Computed values

At the PBEsol level, Au$_{2}$AgIn [Pmm2, orthorhombic] shows an average DOS within approximately ±0.2 eV of the Fermi level of 0.266 states/eV per atom and a Fermi velocity averaged over the Fermi surface of 11.24 10⁵ m/s.

At the PBEsol level, Ga$_{5}$InP$_{2}$As$_{4}$ [R3, rhombohedral] shows a formation energy of -0.29 eV/atom.

At the PBEsol+D3 level, cubic CsTlCl3 [Fm-3m] (+3% uniaxial strain along [111]) shows a m$_{e}$* of 0.18 m₀.

At the r²SCAN level, SnWS$_{3}$Se [Ima2, orthorhombic] shows an average DOS within approximately ±0.4 eV of the Fermi level of 0.362 states/eV per atom.

According to LDA, Sn$_{5}$C$_{3}$Ge$_{2}$ [R3m, rhombohedral] (remark: doubtful) has an average DOS within approximately ±0.2 eV of the Fermi level of 0.285 states/eV per atom.

At the LDA level, MnPt$_{2}$Co$_{9}$ [P$\bar{3}$m1, trigonal] shows a computed energy band gap of 0.00 eV.

At the LDA level, a sheet of Ti2S3Se (+2% uniaxial strain along a shortest lattice vector, other dimensions held) shows an EA of 6.11 eV.

At the MACE-MPA-0 (machine-learned potential) level, ordered Zr$_{0.5}$Ti$_{0.5}$Ge [Pmma, orthorhombic] (under biaxial strain of -2% in the (001) plane) (remark: doubtful) shows a mean atomic volume of 17.4 Å³/atom.

According to PBE, ordered ZrGe$_{0.5}$Si$_{0.5}$O$_{4}$ [R3m, rhombohedral] has a ρ$_{calc}$ of 2.284 g/cm³, a ⟨d$_{NN}$⟩ of 1.735 angstrom, a cell length a of 5.949 angstrom, a c-axis length of 29.25 angstrom and a mean Zr-site bond distance (CN = 4) of 1.955 angstrom.

At the HSE06@PBE level, ordered Ga$_{0.75}$Al$_{0.25}$As$_{0.75}$Sb$_{0.25}$ [Cm, monoclinic] (uniaxially strained by +0.8% along [001]) shows a computed E$_{g}$^dir of 0.988 eV.

Experiment gives unstrained SiO2 (P3221) a volume of 12.56 Å³/atom (diffraction). At the Vashishta (force field) level, SiO2 [I-4m2] (+1.5% biaxial strain in the (100) plane) shows a mean atomic volume of 21.0 Å³/atom.

According to SevenNet-l3i5 (machine-learned potential), CuPt-ordered InAlP2 [R3m] has a mean atomic volume of 23.4 Å³/atom.

According to LDA, EuCu [Pm$\bar{3}$m, cubic] has a Fermi velocity averaged over the Fermi surface of 3.045 10⁵ m/s and a largest on-site spin moment of 6.713 μB.

According to r²SCAN, Cd$_{3}$Se$_{2}$Te [P3m1, trigonal] (under biaxial strain of +3% in the (0001) plane) has a lowest Γ-point phonon frequency excluding acoustic modes (imaginary reported as negative) of 29.05 1/cm.

At the PBE+U level, CsCaMnF6 [Imma] shows a cell length a of 7.882 angstrom, a unit-cell parameter b of 8.115 angstrom and a c-axis length of 10.51 angstrom.

At the PBEsol+U level, CuCrS$_{2}$ [R3m, rhombohedral] (under biaxial strain of +2% in the (0001) plane) shows a total magnetic moment per atom of 0.75 μB per atom.